* AlTa$_{4}$W$_{5}$ [P4/mmm], +1% biaxial strain in the (001) plane: DFT-r2SCAN volume 16.7 Å³/atom
* Sc3GaO [Pm-3m]: WC volume 15.9 Å³/atom
* GeHgIn$_{2}$Sr [I4mm], -2.4% biaxial strain in the (110) plane, other dimensions held: DFT (LDA) density of states within about 0.2 eV of the Fermi level 0.298 states/eV per atom
* S$_{8}$Sn$_{3}$Zr [R-3m]: DFT-PBEsol electron effective mass 0.43 m_e
* MgCd3TeS3 [Cm]: HSEsol electron effective mass 0.17 m_e
* C$_{3}$Si$_{3}$Sn$_{2}$ [Pm], -0.5% biaxial strain in the (100) plane: DFT-HSE06 density of states within about 0.2 eV of the Fermi level 0.159 states/eV per atom, energy relative to the unstrained cell 0.545 meV/atom, mean in-plane stress, positive in tension -1.059 GPa
* N$_{5}$W$_{3}$Zr$_{2}$ [P-6m2]: optB88-vdW (remark: doubtful: it includes the strain energy of another functional's geometry) formation energy -0.91 eV/atom
* Pt$_{2}$Ta [Immm], at 6 GPa: DFT-r2SCAN (remark: without LO-TO splitting) highest zone-center phonon 179 cm-1
* CuIn$_{3}$Mg$_{3}$Rh$_{2}$ [P-62m]: PBEsol+DMFT calculated band gap 0.00 eV
* double perovskite Ba$_{2}$O$_{6}$SbSc, +1.5% biaxial strain in the (001) plane: optB88-vdW calculated band gap 2.52 eV [measured: unstrained Ba2O6SbSc (Fm-3m): band gap 4.2 eV (powder, diffuse reflectance)]
* Al$_{2}$PSb [R3m], at 1 GPa: DFT-r2SCAN lattice constant a 4.097 Å, lattice constant c 40.34 Å, density 3.513 g/cm³, mean distance to the nearest neighbour 2.457 Å, shortest distance from P to its first shell of neighbours 2.361 Å, longest distance from P to its first shell of neighbours 2.462 Å
* Nb$_{6}$TiZr$_{2}$ [Fmmm], at 9 GPa: DFT-r2SCAN longest distance from Ti to its first shell of neighbours 3.253 Å, change in volume -5.973 %
* CrFe4Pt [F-43m]: DFT-HSE06 volume 13.8 Å³/atom
* Li$_{5}$O$_{5}$V [C2/m]: r²SCAN+D3(BJ)-ATM (remark: without LO-TO splitting) highest zone-center phonon 716 cm-1
* CdPb$_{2}$STe$_{2}$ [P-3m1]: DFT-PBEsol (remark: without LO-TO splitting) highest zone-center phonon 186 cm-1
* Mg2TiSe4 [Fd-3m], at 1.5 GPa: DFT-HSE06 calculated band gap 2.23 eV